TASK run on InSbS3 (space group P3m1), at the lattice parameters of InSbSe3 finished: calculated min. direct gap = 1.759 eV
HSE06 hybrid DFT run on Pb2Cd2SnS5 (space group I4mm) finished: calculated min. direct gap = 1.013 eV
DFT (PBEsol) run on TiMnIrRu (space group P-43m) finished: atomic volume = 13.8 Å3/atom
HISS+SOC run on Hf4ZrSe10, two-dimensional structure, biaxially strained in plane by +0.75% finished: calculated energy gap = 1.58 eV
BEEF-vdW run on Ti3Ni3PtSb4 (space group Cm) finished: average electron effective mass = 0.87 mₑ
PBEsol+SOC run on ZrB12 (space group Fm-3m) finished: D(E) averaged from about 0.4 eV below to about 0.4 eV above E_F = 0.100 states/eV per atom
GW (G0W0@r2SCAN) run on B8P6SbAs (space group Amm2), uniaxially strained by -3.6% along [001] finished: calculated energy gap = 1.27 eV
DFT-LDA run on Ca2Fe2N3 (space group C2/m) finished: D(E) averaged from about 0.2 eV below to about 0.2 eV above E_F = 0.599 states/eV per atom
r2SCAN meta-GGA run on CdBe3Se2Te2 (space group R3m) finished: formation enthalpy = -0.61 eV atom⁻¹
SevenNet-0 (machine-learned potential) run on LaYCu2Si2 (space group P-3m1) (remark: without LO-TO splitting) finished: ω_max(Γ) = 274 cm^-1
TASK run on LiBaSbICl5 (space group P1) finished: average electron effective mass = 0.99 mₑ
HSE06 hybrid DFT run on Cd2Sn2ZnSe5 (space group R3m), at 1.5 gigapascals finished: D(E) averaged from about 0.2 eV below to about 0.2 eV above E_F = 0.049 states/eV per atom
PBEsol+DMFT run on K2MnCl4Br2 (space group I4/mmm), +2.4% uniaxial strain along [001] finished: calculated energy gap = 1.47 eV
BEEF-vdW run on CuRhF6 (space group P-3) (remark: doubtful) finished: net spin moment = 0.08 μB per atom
HISS run on Mn2Co3GaS8 (space group R-3m) (remark: not the ground state) finished: maximum spin magnetic moment on a single atom = 4.426 μB
rev-vdW-DF2 run on NbTe2 (space group P63/mmc), (0001) biaxial strain, ε = +1% finished: atomic volume = 26.5 Å3/atom; vs measured: unstrained NbTe2 (C2/m): volume 26.20 Å³/atom (diffraction)
mBEEF run on Tl2MoBr5I (space group I4mm) finished: net spin moment = 0.22 μB per atom
r2SCAN meta-GGA run on Ta3Nb3In2 (space group I4mm) finished: D(E) averaged from about 0.2 eV below to about 0.2 eV above E_F = 0.548 states/eV per atom, arithmetic mean of the Voigt and Reuss shear moduli = 70.70 GPa, aggregate Young's modulus Y (VRH) = 184.7 GPa, C11 = 286.8 GPa, C12 = 97.28 GPa, C13 = 117.8 GPa
MACE-MPA-0 (machine-learned potential) run on Sc2NiGa (space group P4/mmm) finished: bulk modulus K = 84 GPa
vdW-DF2 run on fluorite TiO2 (space group Fm-3m) finished: isotropic Poisson ratio (VRH) = 0.349; vs measured: TiO2 (phase not stated): Poisson's ratio 0.28 (polycrystal, 298 K)
DFT (PBEsol) run on B4NP2As (space group P3m1) finished: formation enthalpy = -0.14 eV atom⁻¹
DFT-LDA run on In3GaBi4 (space group R-3m) finished: calculated energy gap = 0.00 eV
PET-OMat-S (machine-learned potential) run on Cs2PdHgBr6 (space group I4/mmm), ε = -3% along [100], all other strain components zero finished: E_strain = 1.863 meV/atom, uniaxial stress (tension positive) = -0.604 GPa
v2-sregTM run on MgLa4Ag2Zn (space group R-3m), uniaxially strained by +1% along [0001] finished: calculated energy gap = 0.00 eV
DFT (PBEsol) run on Ca (space group I4/mmm) finished: a = 4.426 Å, length of lattice vector c = 4.125 Å, density ρ = 1.647 g/cm3, mean nearest-neighbour (NN) spacing = 3.748 Å; vs measured: Ca (alpha, fcc, Fm-3m): density 1.57 g/cm³
SevenNet-l3i5 (machine-learned potential) run on Pb6S5Se (space group C2/m) finished: arithmetic mean of the Voigt and Reuss shear moduli = 24.02 GPa, aggregate Young's modulus Y (VRH) = 62.32 GPa, isotropic Poisson ratio (VRH) = 0.297, longitudinal wave velocity of the polycrystalline aggregate = 3.346 km s⁻¹, shear sound speed (polycrystalline) = 1.798 km s⁻¹, Debye temperature (elastic) = 197.7 K
PET-OMat-S (machine-learned potential) run on Cr2TaNb2N5 (space group P1) finished: lowest optical phonon frequency at Γ (imaginary shown as negative) = 97.25 cm^-1
rev-vdW-DF2 run on C5H4N2O3Se2 (space group P-1), at 2 gigapascals finished: calculated energy gap = 1.94 eV
DFT (PBEsol) run on Pb2NiF6 (space group P-3m1) finished: lowest optical phonon frequency at Γ (imaginary shown as negative) = -125.2 cm^-1
DFT (PBEsol) run on HgCdSTe (space group R3m), (0001) biaxial strain, ε = -1% finished: lowest optical phonon frequency at Γ (imaginary shown as negative) = 24.00 cm^-1
r2SCAN meta-GGA run on Cu2CoCl4 (space group I-42m) finished: maximum spin magnetic moment on a single atom = 2.487 μB
N12 run on Li4UO5 (space group I4/m), (001) biaxial strain, ε = +1.5% finished: E_strain = 1.494 meV/atom, mean in-plane stress σ_∥ (positive = tensile) = 2.114 GPa